Within hybrid DFT (HSE06), HfZr₂TiO₈ (hafnium zirconium titanium oxide) (No. 115) is found to have a calculated band gap of 3.81 eV.

tin(IV) sulfide (SnS₂) (No. 205) was studied in LDA (VWN), where its calculated band gap equals 0.00 eV. In experiments on SnS2 (P-3m1), the band gap is 2.28 eV (single crystal, 300 K, indirect, XPS and IPES).

PbCdTe₂ (lead cadmium telluride) (No. 156) was studied in hybrid DFT (HSE06), where its calculated band gap equals 1.01 eV.

intermetallic Ta₂NbWCo₁₂ (No. 139) (+1.6% equibiaxial strain in (001)) was studied in DFT-PBEsol, where its calculated band gap equals 0.00 eV.

Within DFT-PBE, an ultrathin sheet of Bi1 Sb1 Se1 Te2 (uniaxial ΔL/L0 = +3.2% along the in-plane direction orthogonal to a shortest lattice vector) is found to have a calculated band gap of 0.51 eV.

intermetallic LiAu₃ (No. 139) (+0.75% equibiaxial strain in (001)) was studied in DFT-PBE, where its calculated band gap equals 0.00 eV.

Within DFT (r2SCAN), Ge2 Mo1 Nb1 Si2 (No. 22) (-2.25% [100] uniaxial strain) is found to have a calculated band gap of 0.00 eV.

A sheet of VOBr (on the lattice of TiOBr) was studied in WC, where its calculated band gap equals 0.00 eV.

InAlSb₂ (indium aluminum antimonide) (No. 115) (ε = +2.4% along [001], all other strain components zero) was studied in DFT (r2SCAN), where its calculated band gap equals 0.72 eV.

calcium selenate (CaSeO₄) (No. 63) (in the unit cell of CaSO₄) was studied in HSE06@PBE, where its calculated band gap equals 6.11 eV.

Within HSE06@PBE, HgAg₆Cl₈ (mercury silver chloride) (No. 225) is found to have a calculated band gap of 2.34 eV.

Within DFT (r2SCAN), O2 Pb3 Se1 (No. 139) is found to have a calculated band gap of 0.00 eV.

Within HSE06@PBE, GaAlO₃ (gallium aluminum oxide) (No. 148) (+1.5% equibiaxial strain in (0001)) is found to have a calculated band gap of 5.14 eV. As measured, GaAlO3 (alloy, R-3c) has a band gap of 6.45 eV (film, XPS energy-loss onset).

Within DFT (r2SCAN), Ag1 H2 N1 (No. 82) (at p = 2 GPa) is found to have a calculated band gap of 0.00 eV.

Within GW (G0W0 from PBE), rock-salt RbBr (Fm-3m) (-3% uniaxial strain along [001]) is found to have a calculated band gap of 6.79 eV. In experiments on unstrained RbBr (rocksalt, Fm-3m), the band gap is 7.4 eV.

β-quartz germanium oxide was studied in HSE06@PBE, where its calculated band gap equals 5.13 eV. When GeO2 (rutile, P42/mnm) is measured, the optical gap is 5.35 eV (direct-allowed transition).

Within DFT-PBE, Ge1 Hf8 Si7 (No. 12) is found to have a calculated band gap of 0.00 eV.

Au2 Ga2 S1 Se3 (No. 156) was studied in r2SCAN+rVV10, where its calculated band gap equals 0.00 eV.

C1 Ge3 Si3 Sn1 (No. 8) was studied in r2SCAN+rVV10 (remark: doubtful: the gap is so narrow that the bands may be crossed or inverted), where its calculated band gap equals 0.10 eV.

ZrSiC2 (R3m) was studied in DFT-PBE, where its calculated band gap equals 1.01 eV.

Within DFT-PBEsol, an ultrathin sheet of CdMg₃O₄ (cadmium magnesium oxide) is found to have a calculated band gap of 1.80 eV.

Within hybrid DFT (HSE06), MgMoO4 (I41/amd) is found to have a calculated band gap of 5.11 eV. Experimentally, MgMoO4 (C2/m) has an optical gap of 4.97 eV (the energy at which the edge's Urbach tails converge, from 100 to 500 K, by optical absorption, on a single crystal).

Within DFT-PBE, WMoN₂ (tungsten molybdenum nitride) (No. 164) (+0.75% shear deformation between [1-100] and [0001]) is found to have a calculated band gap of 0.00 eV.

Within PBE0, cubic BaZrO3 (Pm-3m) is found to have a calculated band gap of 5.46 eV. As measured, BaZrO3 (Pm-3m) has a band gap of 4.74 eV (cubic perovskite, UV-visible transmittance).

Within DFT (LDA), AuAgI₂ (gold silver iodide) (No. 160) is found to have a calculated band gap of 0.00 eV.

orthorhombic zinc silicon nitride (+4.5% shear deformation between [010] and [001]) was studied in HSE06@PBE, where its calculated band gap equals 4.56 eV.

Within HSE06@PBE, Ruddlesden-Popper Ba₂ZrS₄ ((001) plane strained biaxially by +1%, remaining dimensions unchanged) is found to have a calculated band gap of 1.64 eV.

Within hybrid DFT (HSE06), beta-Sn3N4 (P63/m) is found to have a calculated band gap of 1.37 eV. When Sn3N4 (Fd-3m) is measured, the band gap is 1.6 eV (powder, soft X-ray absorption and emission spectroscopy).

HgPbSe₂ (mercury lead selenide) (No. 156) was studied in RPBE, where its calculated band gap equals 0.32 eV.

ferroelectric LN (No. 161) was studied in GW (G0W0 from PBE), where its calculated band gap equals 5.01 eV. Measurements on LiNbO3 (R3c) find an optical gap of 3.7 eV (298 K).

Bi1 Sb1 Se2 Te1 (No. 160) was studied in PBE0@PBE, where its calculated band gap equals 1.17 eV. In the lab, Bi1 Sb1 Se2 Te1 (tetradymite solid solution, R-3m) shows a band gap of 0.3 eV (77 K, scanning tunneling spectroscopy).

Within GLLB-SC, Ti2SnO6 (C222) is found to have a calculated band gap of 6.36 eV.